First-principles data

## monoclinic CsSbSe2 [P2_1/c]
HSE06, corrected for spin-orbit coupling results
theoretical bandgap energy: 2.0 eV

## orthorhombic CsB3O5 [P2_12_12_1]
r2SCAN0 results
theoretical bandgap energy: 8.3 eV
experiment: optical gap = 7.42 eV (absorption edge)

## 1T-ZrS2
LAK results
theoretical bandgap energy: 1.5 eV
experiment: band gap = 1.7 eV

## antifluorite K2O [Fm-3m]
HSEsol results
theoretical bandgap energy: 3.2 eV

## triclinic Pb2V2O11Se2 [P-1], geometry: r2SCAN
DD-RSH-CAM with spin-orbit coupling results
theoretical bandgap energy: 4.7 eV
experiment: Pb2V2O11Se2 (triclinic): band gap = 2.39 eV

## orthopyroxene MnGeO3
DFT (r2SCAN) results
theoretical bandgap energy: 1.2 eV

## orthorhombic SnCu2Tl2S4 [Ibam], geometry: r2SCAN
LC-ωPBE results
theoretical bandgap energy: 5.3 eV
experiment: band gap = 1.4 eV (powder)

## Sm2Mn3Sb4S12 [C2/m]
HSE06+D3 results
remark: D3 may have made this false; 4f levels left out
theoretical bandgap energy: 1.5 eV
experiment: optical gap = 1.5 eV

## beta-Ga2O3, geometry: r2SCAN
G₀W₀@r2SCAN results
theoretical bandgap energy: 4.8 eV
experiment: band gap = 4.9 eV (monoclinic)

## orthorhombic CuSCN [Pbca], geometry: r2SCAN
DD-RSH-CAM with spin-orbit coupling results
theoretical bandgap energy: 4.9 eV
experiment: CuSCN (beta, hexagonal (rhombohedral), R3m): band gap = 3.6 eV (powder, UV-visible absorption)

## rutile MnF2, based on the r²SCAN + U crystal structure
r2SCAN0 results
theoretical bandgap energy: 6.1 eV
experiment: band gap = 9.0 eV (rutile)

## trigonal Te [P3_121], r2SCAN+rVV10 optimized structure
G₀W₀@r2SCAN results
theoretical bandgap energy: 0.6 eV
experiment: band gap = 0.32 eV (trigonal, quoted from earlier literature)

## Bi2O2Se [I4/mmm]
DFT (LDA) results
theoretical bandgap energy: 0.5 eV

## crednerite MnCuO2, based on the r²SCAN + U crystal structure
G₀W₀@r2SCAN with spin-orbit coupling results
theoretical bandgap energy: 1.5 eV

## cubic ZnLiN [F-43m], geometry: r2SCAN
G₀W₀@HSE06 results
theoretical bandgap energy: 2.4 eV
experiment: band gap = 1.98 eV (photoacoustic spectroscopy)

## cubic Nd3Te4 [I-43d]
LAK results
remark: 4f levels left out
theoretical bandgap energy: 0.0 eV

## tetragonal K2CeP2O8 [I4_1/amd], geometry: r2SCAN
HISS results
theoretical bandgap energy: 3.8 eV
experiment: K2CeP2O8 (P21/c): band gap = 2.46 eV (optical absorption)

## monoclinic La2O6S [C2/c]
r2SCANh results
theoretical bandgap energy: 6.4 eV
experiment: band gap = 5.3 eV (monoclinic)

## CsErZnTe3 [Cmcm], on the r2SCAN+rVV10 structure
B3LYP results
remark: 4f levels left out
theoretical bandgap energy: 2.5 eV
experiment: band gap = 2.12 eV (approximate value)

## orthorhombic CsSCN [Pnma]
HSE06+D3 results
theoretical bandgap energy: 5.5 eV

## chalcopyrite AlAgS2, geometry: r2SCAN
G₀W₀@r2SCAN results
theoretical bandgap energy: 3.5 eV
experiment: band gap = 3.19 eV (the energy of the direct band-edge exciton, at 300 K, by thermoreflectance spectroscopy, on a single crystal)

## orthorhombic Sn3ZnCs2Se8 [P2_12_12_1]
RPBE results
remark: it relaxed far from the starting structure
theoretical bandgap energy: 1.5 eV
experiment: band gap = 2.12 eV (orthorhombic)

## alpha-Mo3Bi2O12
DFT (r2SCAN) results
theoretical bandgap energy: 2.9 eV
experiment: band gap = 2.88 eV

## cubic AgSbO3 [Fd-3m]
DFT-PBEsol results
theoretical bandgap energy: 0.2 eV
experiment: band gap = 2.3 eV (powder, spectroscopic ellipsometry)

## chalcopyrite SnCdP2
DFT (r2SCAN) results
theoretical bandgap energy: 0.8 eV
experiment: band gap = 1.17 eV

## defect chalcopyrite CdGa2S4 [I-4], on the r2SCAN structure
G₀W₀@r2SCAN, plus r2SCAN's shift by spin-orbit coupling results
theoretical bandgap energy: 3.7 eV
experiment: band gap = 3.44 eV (defect chalcopyrite, 298 K)

## orthorhombic In2Ba2Se5 [Pbca]
HSEsol results
theoretical bandgap energy: 2.3 eV

## tetragonal TlSe
MS2 results
theoretical bandgap energy: 0.2 eV
experiment: band gap = 0.74 eV (298 K)

## monoclinic Al4CaO7 [C2/c]
DFT (LDA) results
theoretical bandgap energy: 4.3 eV

## orthorhombic ZnErCsSe3 [Cmcm], r2SCAN+rVV10 optimized structure
r2SCANh results
remark: 4f levels left out
theoretical bandgap energy: 3.2 eV
experiment: optical gap = 2.56 eV (for the face normal to the 10.9 Å axis, at an unstated temperature, by optical absorption, on a single crystal)

## CdCl2-type CoCl2, cell and atomic positions from r²SCAN+U+rVV10
r2SCAN0 results
theoretical bandgap energy: 5.8 eV
experiment: optical gap = 3.35 eV (single crystal, charge-transfer absorption edge)

## orthorhombic FeLa4Sb2Se10 [Pbcm]
B3LYP results
theoretical bandgap energy: 2.3 eV